DFT results

GGA-PBEsol predicts that WMoP2Sb2 (Cm) (biaxially strained by -1.2% in the (001) plane) has a volume of 17.3 Å³/atom.
SevenNet-0 (machine-learned potential) predicts that NaSc2AsO6 (R3) has a bulk modulus of 123 GPa.
HISS predicts that Ta6W5Al (Immm) has a calculated band gap of 0.00 eV.
LDA+SOC predicts that NbW4Mo2 (Cm) (+3% biaxial strain in the (001) plane) has a density of states within about 0.2 eV of the Fermi level of 0.458 states/eV per atom.
vdW-DF3-opt1 gives CI2Se4 (Pna21) (2 GPa) a mean electron mass of 0.36 m_e.
GGA-PBEsol gives Mn3FeB3C (Pm) (biaxially strained by +2.4% in the (001) plane) a density of states within about 0.2 eV of the Fermi level of 0.497 states/eV per atom, a spin polarisation near the Fermi level of -45.87 %, a largest spin moment on one atom of 1.643 μB, an energy relative to the unstrained cell of 13.42 meV/atom and a mean in-plane stress, positive in tension of 11.32 GPa.
PBE0 gives CdBeSeTe (R3m) a volume of 25.5 Å³/atom.
SG4 predicts that LiZrNiIn (P4222) has a volume of 16.3 Å³/atom.
GGA-PBEsol gives Fe2Mn (C2/m) a lattice constant a of 7.717 Å, a lattice constant b of 3.444 Å, a lattice constant c of 2.449 Å, a density of 8.906 g/cm³, a mean distance to the nearest neighbour of 2.417 Å and a β of the conventional cell of 107.3 °.
rVV10 gives Kr (P63/mmc) (0.5 GPa) a hole mass (harmonic mean over directions) of 1.579 m_e.
PET-OMAD-S (machine-learned potential) gives CuIn6Sb2 (P-6) a volume of 25.1 Å³/atom.
GGA-PBEsol predicts that Ca3Sn2GeF18 (R32) has a volume of 14.7 Å³/atom.
HSE06 gives YGa (Cmcm) a volume of 24.1 Å³/atom. As measured, it has a volume of 23.79 Å³/atom (diffraction).
r²SCAN gives CaIn3 (Pm-3m) a bulk modulus of 42 GPa.
HSE12s predicts that Na3AuS2 (R32) has a mean electron mass of 0.53 m_e.
BLYP predicts that Ir3Cu5 (P4mm) has a density of states within about 0.2 eV of the Fermi level of 0.966 states/eV per atom.
r2SCAN+rVV10 gives InCoI3 (C2/m) an energy of formation of -0.57 eV/atom.
mBEEF gives NbTaCo3Ir (R3m) (remark: doubtful: it includes the strain energy of another functional's geometry) an energy of formation of -0.28 eV/atom.
PBEsol+DMFT gives ZrW2MoC4 (C2/m) a largest lasting moment of a d shell in the paramagnet of 0.143 μB, a largest instantaneous moment of a d shell of 1.737 μB and a mass enhancement of the quasiparticles of 1.052.
LDA gives Pb3Mg3S2Se4 (P-3m1) a hole mass (harmonic mean over directions) of 0.201 m_e.
PET-OMat-S (machine-learned potential) gives CsVS2O8 (C2/m) a bulk modulus of 32 GPa.
GGA-PBEsol gives Cd3Sn2S3Te2 (Cm) (lattice parameters set to Pb3Sn2S3Te2 values) a mean distance to the nearest neighbour of 2.733 Å and a mean distance from the Cd site to its 6 nearest neighbours of 2.996 Å.
r²SCAN predicts that Zr6GeBi2 (P-62m) (P-62m-ordered, unlike-pair fraction 50%) has a density of states within about 0.4 eV of the Fermi level of 0.602 states/eV per atom.
LDA predicts that Mn3AsCl2Br (Pm) has a net moment of 2.05 μB/atom.